First-principles data

formula, symmetry, system, theory, remark, ω_max(Γ) [cm^-1], experiment
rock-salt CaS, "Fm-3m, #225", under 3 GPa, DFT-PBEsol, without LO-TO splitting, 253, "CaS (Fm-3m) at ambient pressure: highest zone-centre phonon 229 cm⁻¹ (single crystal, infrared reflection)"
antifluorite Mg2Sn, -, "biaxial ε∥ = +2%, (001) plane", DFT-PBEsol, without LO-TO splitting, 223, "unstrained Mg2Sn (antifluorite, Fm-3m): highest zone-centre phonon 221 cm⁻¹ (ceramic, 300 K, Raman spectroscopy)"
HfPd2Si2, "I4/mmm, #139", -, PET-OMAD-S (machine-learned potential), without LO-TO splitting, 567, -
Hf2NbCN2, "P-3m1, #164", -, PET-OMat-S (machine-learned potential), without LO-TO splitting, 622, -
B2 TaMo, -, -, DFT-PBEsol, without LO-TO splitting, 229, -
OsO2, "P42/mnm, #136", "biaxial ε∥ = +1%, (001) plane", PET-OMAD-S (machine-learned potential), without LO-TO splitting, 700, "unstrained OsO2 (rutile, P42/mnm): highest zone-centre phonon 727 cm⁻¹ (B2g, highest of Raman-active modes only, Raman scattering)"
calcite CaCO3, R-3c, -, DFT-PBEsol, without LO-TO splitting, 1432, "CaCO3 (calcite, R-3c): highest zone-centre phonon 1440 cm⁻¹ (powder, film, micro-Raman)"
cubic ZnS, -, -, DFT-PBE, without LO-TO splitting, 260, highest zone-centre phonon 277 cm⁻¹ (Raman scattering at room temperature)